carbon dioxide (P42/mnm, tetragonal) (at 4 GPa) was studied in r²SCAN+D3(BJ), where its incompressibility equals 33 GPa. Experimentally, CO2 (Pa-3) at ambient pressure has a bulk modulus of 8 GPa (from measured speeds of sound).

Within MACE-MPA-0 (machine-learned potential), CuAu3 (P63/mmc, hexagonal) is found to have an incompressibility of 137 GPa.

CoTa (P4/mmm, tetragonal) was studied in SevenNet-l3i5 (machine-learned potential) (remark: doubtful: it relaxed to a cell whose proportions differ from the given one's by over 8%), where its incompressibility equals 224 GPa.

Within r2SCAN meta-GGA, ZnNaCs2F6 (Fm-3m, cubic) is found to have an incompressibility of 43 GPa.

CuAg2NTe4 (I-4, tetragonal) was studied in PET-MAD-S 1.6 (machine-learned potential) (remark: doubtful: it relaxed to a cell whose proportions differ from the given one's by over 8%), where its incompressibility equals 54 GPa.

ScTaFeGe2 (C2/m) (on the lattice of ScZrFeGe2) was studied in DFT (PBEsol), where its incompressibility equals 116 GPa.

Within MACE-MPA-0 (machine-learned potential), Ir2CoGe4 (C2/m, monoclinic) is found to have an incompressibility of 132 GPa.

Within DFT (PBEsol), Ga7As4Sb3 (R3, rhombohedral) is found to have an incompressibility of 61 GPa.